{"formula": "PtSe5SF2", "sg": "P1, #1", "case": "lattice fixed to that of NiSe5SF2", "xc": "HSE06", "calculated minimum direct band gap [eV]": 2.102}
{"formula": "V2MoO8 (vanadium molybdenum oxide)", "sg": "Cmm2, #35", "xc": "evGW0@PBEsol", "calculated minimum direct band gap [eV]": 2.905}
{"formula": "BaSrTi2O6", "sg": "P4mm", "case": "+1.6% biaxial strain in the (001) plane, other dimensions held", "xc": "r2SCAN", "calculated minimum direct band gap [eV]": 2.536, "measured": "BaSrTi2O6 (alloy, Pm-3m): smallest direct gap = 3.96 eV (film, optical transmittance)"}
{"formula": "Sn5STe4", "sg": "Imm2, #44", "case": "+1.5% equibiaxial strain in (100)", "xc": "PBEsol", "remark": "doubtful: the gap is so narrow that the bands may be crossed or inverted", "calculated minimum direct band gap [eV]": 0.225}
{"formula": "Bi2SO5", "sg": "P1", "case": "at 5 GPa", "xc": "HSE06", "calculated minimum direct band gap [eV]": 4.306, "hole conductivity effective mass (directional harmonic mean) [mₑ]": 1.191}
{"formula": "SrSbS4", "sg": "P-1, #2", "xc": "PBEsol", "calculated minimum direct band gap [eV]": 0.807}
{"formula": "C20H28I2O4", "sg": "P2_1/c, #14", "xc": "DD-r2SCANH", "calculated minimum direct band gap [eV]": 6.278}
{"formula": "BaSb2O6", "sg": "P-31m", "case": "on the lattice of PbSb2O6", "xc": "PBEsol", "calculated minimum direct band gap [eV]": 3.065}
{"formula": "NaLaCo4O8 (sodium lanthanum cobalt oxide)", "sg": "F-43m, #216", "xc": "LDA+U", "calculated minimum direct band gap [eV]": 2.325}
{"formula": "Ta3NbO6 (tantalum niobium oxide)", "sg": "P-1, #2", "case": "uniaxial strain ∥ [100]: -2.4%", "xc": "SOGGA", "calculated minimum direct band gap [eV]": 0.533}
{"formula": "Ga2PAs", "sg": "Cm, #8", "case": "+1% equibiaxial strain in (010)", "xc": "GW (G0W0 from r2SCAN)", "calculated minimum direct band gap [eV]": 2.010, "measured": "GaP0.5As0.5 (alloy, F-43m): smallest direct gap = 2.04 eV (polycrystal, 1e+17 carriers per cm³, 300 K, electroreflectance)"}
{"formula": "Al5Ga3N8 (aluminum gallium nitride)", "sg": "C222, #21", "case": "uniaxial strain ∥ [100]: -0.75%", "xc": "PBEsol", "calculated minimum direct band gap [eV]": 2.221}
{"formula": "Ca3GeO", "sg": "Imma", "xc": "HSE06", "calculated minimum direct band gap [eV]": 0.618, "measured": "optical gap = 0.8 eV (from a Tauc plot for a direct gap, at room temperature, by diffuse reflectance, on a pressed powder)"}
{"formula": "Al2Si4S11", "sg": "P-1, #2", "xc": "r2SCAN+D4", "calculated minimum direct band gap [eV]": 2.468}
{"formula": "Sc4Al3N7 (scandium aluminum nitride)", "sg": "R3m, #160", "xc": "CAM-B3LYP+SOC", "calculated minimum direct band gap [eV]": 5.480}
{"formula": "CsAgCdS2", "sg": "P2/c", "xc": "HSE06", "calculated minimum direct band gap [eV]": 3.229, "measured": "CsAgCdS2 (alloy, I4/mmm): band gap = 2.42 eV (diffuse reflectance)"}
{"formula": "PbCl2F", "sg": "I4/mmm, #139", "xc": "AM05", "calculated minimum direct band gap [eV]": 0.582}
{"formula": "Cs2PbTe2 (cesium lead telluride)", "sg": "Ibam, #72", "xc": "N12-SX", "calculated minimum direct band gap [eV]": 2.112}
{"formula": "N", "sg": "P2_1, #4", "case": "under 2 GPa pressure", "xc": "B1WC", "calculated minimum direct band gap [eV]": 8.761, "measured": "N2 (Pa-3): optical gap = 8.5 eV (film, 6 K, VUV absorption)"}
{"formula": "C6H3I2NO3", "sg": "P-1, #2", "xc": "GW (G0W0 from HSE06)", "calculated minimum direct band gap [eV]": 4.733}
{"formula": "Ca2ScBiO6", "sg": "Fm-3m", "xc": "HSE06", "calculated minimum direct band gap [eV]": 4.179}
{"formula": "Cs2Mg2KTlTe4", "sg": "Cm, #8", "xc": "revPBE0", "calculated minimum direct band gap [eV]": 3.365}
{"formula": "C24H16", "sg": "P2_1, #4", "case": "under 2 GPa pressure", "xc": "HSE06+D3(BJ)", "calculated minimum direct band gap [eV]": 1.323, "hole conductivity effective mass (directional harmonic mean) [mₑ]": 2.059, "measured": "C24H16 (P21): optical gap = 2.21 eV (film, UV-vis absorption onset)"}
{"formula": "CCl3F3Si", "sg": "C2/m", "xc": "B3PW91", "calculated minimum direct band gap [eV]": 8.169}